Simulation summary

PbSiC2 (space group P-4m2) by r2SCAN0 => calculated band-gap energy 2.52 eV
LiCr3O8 (space group Pnnm) by PBEsol (remark: not the ground state) => calculated band-gap energy 0.41 eV
Mg3CdZn4O8 (space group Pm, no. 6), (001) in-plane biaxial strain of +2.4% by HSE06@PBE => calculated band-gap energy 2.98 eV
Li5AgCl6 (space group C2/m, no. 12), under biaxial strain of +2% in the (010) plane, other dimensions fixed by LDA => calculated band-gap energy 3.46 eV
cubic lead hafnium oxide (space group Pm-3m, no. 221), optimization started from an orthorhombic Pmmm cell by PBE => calculated band-gap energy 2.39 eV [measured: PbHfO3 (perovskite, Pbam): band gap = 3.4 eV (optical measurement)]
Pt2Pd2GeSi3 (space group Pm), +0.5% biaxial strain in the (001) plane by PBE => calculated band-gap energy 0.00 eV
BaSrZrTiO6 (space group Pmm2, no. 25), -0.8% uniaxial strain parallel to [001] by HSE06 => calculated band-gap energy 3.81 eV
ZrW5N6 (space group P-31m, no. 162), -1% uniaxial strain parallel to [1-100] by PBE => calculated band-gap energy 0.00 eV
GaB2N2As (space group Cm, no. 8), (001) in-plane biaxial strain of -1.2% by LDA => calculated band-gap energy 0.00 eV
BiSb3Se3Te3 (space group R3m, no. 160), -0.8% uniaxial strain parallel to [100] by B3LYP => calculated band-gap energy 0.95 eV
ordered Sn0.75Si0.25 (space group P-4m2, no. 115), (100) in-plane biaxial strain of -3% by PBE0 (remark: doubtful: the step to a band edge, which was taken from another method's bands, may not hold here) => calculated band-gap energy 0.50 eV
Hf2ZrTiO8 (space group Cmm2, no. 35), -2% uniaxial strain parallel to [100] by HSE06 => calculated band-gap energy 4.18 eV